Formula & Space group & Case & Method & Energy of formation [eV/atom] & experiment \\
\hline
orthorhombic KBF$_4$ & - & - & r2SCAN+rVV10 & -3.29 & formation enthalpy -1884.1 kJ/mol, or -3.2546 eV/atom (orthorhombic, 298 K) \\
Zr2AlSi & P21/m & no spin & r2SCAN meta-GGA & -0.79 & - \\
K$_2$CoMnS$_4$ & F222, orthorhombic & - & r2SCAN meta-GGA & -1.01 & - \\
K2HfI6 & P-3m1 & - & r2SCAN meta-GGA & -1.33 & - \\
Mo$_2$IBr$_6$ & Cm, monoclinic & - & r2SCAN meta-GGA & -0.70 & - \\
Dion–Jacobson layered perovskite RbSr$_2$Ta$_3$O$_{10}$ & - & - & r2SCAN meta-GGA & -3.18 & - \\
NaCaYH$_6$ & P$\bar{6}$, hexagonal & - & r2SCANh & -0.63 & - \\
CeTi$_2$O$_6$ & C2/m, monoclinic & - & DFT (PBE) & -3.17 & formation enthalpy -2949 kJ/mol (298 K, oxide melt drop solution calorimetry) \\